Computed values

Within DFT (r2SCAN), the (010) surface of MoGeSi (Fdd2) (4.4 Å slab) is found to have a density of states within about 0.2 eV of the Fermi level of 0.714 states/eV per atom.

Within DFT (PBEsol), a sheet of Ge2SSe (Pmc21) (4 layers) is found to have a hole mass (harmonic mean over directions) of 0.415 m_e.

Experiment gives bulk MnO2 (β, P42/mnm) a band gap of 0.26 eV. Within DFT (PBEsol), the (001) surface of rutile manganese dioxide (5.7 Å slab) (remark: not the ground state; doubtful: the gap is so narrow that the bands may be crossed or inverted) is found to have a calculated band gap of 0.02 eV.

The (10-10) surface of hcp palladium (9.6 Å slab) was studied in DFT (r2SCAN), where its density of states within about 0.2 eV of the Fermi level equals 1.656 states/eV per atom.

Within WC, the titanium zirconium nitride Ti3Zr2N5 (C2/m) (remark: doubtful: the k-mesh, or the interpolation on it, may be too coarse) is found to have a density of states within about 0.4 eV of the Fermi level of 0.405 states/eV per atom.

Mg4SiGe (P4/mmm) was studied in DFT-LDA, where its elastic Debye temperature equals 512.4 K.

intermetallic Pt4CuAl10 (I4/mmm) was studied in DFT (PBE), where its density of states within about 0.4 eV of the Fermi level equals 0.377 states/eV per atom.

Measurements on bulk GeI2 (P-3m1) find a band gap of 2.59 eV (optical measurement). A sheet of GeI2 (R-3m) (1 layer) was studied in PBE0@PBE, where its calculated smallest direct gap equals 3.983 eV.

Within DFT (PBEsol), the (11-20) surface of 1H-CaAlSi (4.2 Å slab) is found to have a work function of 3.81 eV.

A neutral tin vacancy (VSn) (6-fold site) in hafnium tin nitride Hf3Sn3N8 (R-3m) (28-atom supercell) was studied in DFT (PBEsol), where its mean outward shift of the defect site's first shell of neighbours equals 0.136 Å and its largest shift of a host atom equals 0.139 Å.

the indium gallium nitride InGaN2 (Pmn2_1) was studied in PET-OMat-S (machine-learned potential), where its volume equals 13.8 Å³/atom.

An oxygen dopant on a fluorine site (OF) in cesium hexafluorotitanate (P-3m1) (8.33% O doping) was studied in PBEsol+U, where its net spin moment of the cell equals 1 μB and its largest spin moment on one atom equals 0.715 μB.

Within PBE+D3(BJ), neutral tungsten on the niobium site (WNb) in NbWS2Se2 (P-6m2) (24-atom supercell) (remark: doubtful) is found to have a density of states within about 0.4 eV of the Fermi level of 0.319 states/eV per atom.

the indium aluminum gallium nitride In4AlGaN6 (Cm) was studied in DFT (PBE), where its energy of formation equals -0.18 eV/atom.

Within DFT (PBEsol), the (100) surface of LiBiSeTe (Pmn21) (4.4 Å film) is found to have an electron affinity of 3.66 eV.

Within DFT (PBE), a neutral Pd interstitial in MnP-type PdSi (Pnma) (32-atom cell) is found to have a density of states within about 0.4 eV of the Fermi level of 0.271 states/eV per atom.

The (100) surface of BiCuSeO (P4/nmm) (3.9 Å slab) was studied in DFT (r2SCAN), where its surface energy equals 0.44 J/m2.

Within DFT (PBE), the magnesium zinc scandium oxide MgZnSc4O8 (F-43m) is found to have a calculated band gap of 3.62 eV.

zinc-blende SnGe was studied in PBE+D3(BJ), where its volume equals 29.2 Å³/atom.

Within DFT (PBEsol), a neutral zinc vacancy (VZn) (next to 4 S) in CdZn3S3Se (P3m1) (32-atom supercell, +3% in-plane biaxial strain, (0001)-oriented in the ordered crystal's frame, pure-element reservoirs) is found to have a defect formation energy of 3.87 eV.

A neutral chlorine vacancy (VCl) (5-fold site) in Suzuki-type Li6MgCl8 (supercell size: 30 atoms, reference: pure elements) was studied in DFT (r2SCAN) (remark: doubtful: it includes the strain energy of another functional's geometry), where its defect formation energy equals 4.88 eV.

The (11-20) surface of sudburyite (palladium antimonide) (8.1 Å slab) was studied in DFT (PBEsol), where its density of states within about 0.2 eV of the Fermi level equals 0.482 states/eV per atom.

Within DFT (r2SCAN), the (11-20) surface of indium gallium nitride In3GaN4 (R3m) (3.4 Å slab) is found to have an electron affinity of 4.14 eV.

Within HSE06@PBE, the (10-10) surface of Ga5AlN6 (P31m) (14.4 Å film) is found to have a calculated band gap of 3.20 eV.

The (11-20) surface of Zn3SeTe2 (P3m1) (8.5 Å slab) was studied in DFT (r2SCAN), where its surface energy equals 0.30 J/m2.

Measurements on Sb2SeTe2 (R-3m) find a volume of 30.32 Å³/atom (302 K, diffraction). Sb2SeTe2 (Pm) was studied in PBE+D3(BJ), where its volume equals 29.8 Å³/atom.

The (11-20) surface of Al2NP (P3m1) (3.5 Å slab) was studied in DFT (PBE), where its electron affinity equals 3.08 eV.

A neutral tellurium vacancy (VTe) (site 3 of 3) in W2SeTe3 (P3m1) (supercell size: 24 atoms, reference: pure elements) was studied in PET-OMat-S (machine-learned potential) (remark: doubtful: it includes the strain energy of another functional's geometry), where its defect formation energy equals 2.35 eV.

Within SevenNet-0 (machine-learned potential), In3Al3SbP2As3 (P31m) is found to have a longitudinal speed of sound in a polycrystal of 4.488 km/s, a transverse speed of sound in a polycrystal of 2.270 km/s and an elastic Debye temperature of 254.8 K.

Within DFT (PBEsol), a nickel dopant on a zinc site (NiZn) in magnesium cadmium zinc oxide MgCdZnO3 (Cm) (1 in every 6 substituted) is found to have a substitution energy of 2.41 eV.

Within DFT (PBEsol), a neutral Li-on-P antisite in Li2Fe2PAs (P4mm) (24-atom cell) is found to have a density of states within about 0.4 eV of the Fermi level of 0.527 states/eV per atom, a spin polarisation near the Fermi level of -28.58 %, a net spin moment of the cell of 5.994 μB and a largest spin moment on one atom of 1.753 μB.

In experiments on bulk Bi (R-3m), the smallest direct gap is 0.01 eV (0 K, L-point gap of a semimetal, indirect band overlap). Within DFT (PBEsol), the (11-20) surface of rhombohedral bismuth (R-3m) (13.8 Å slab) is found to have a calculated band gap of 0.00 eV.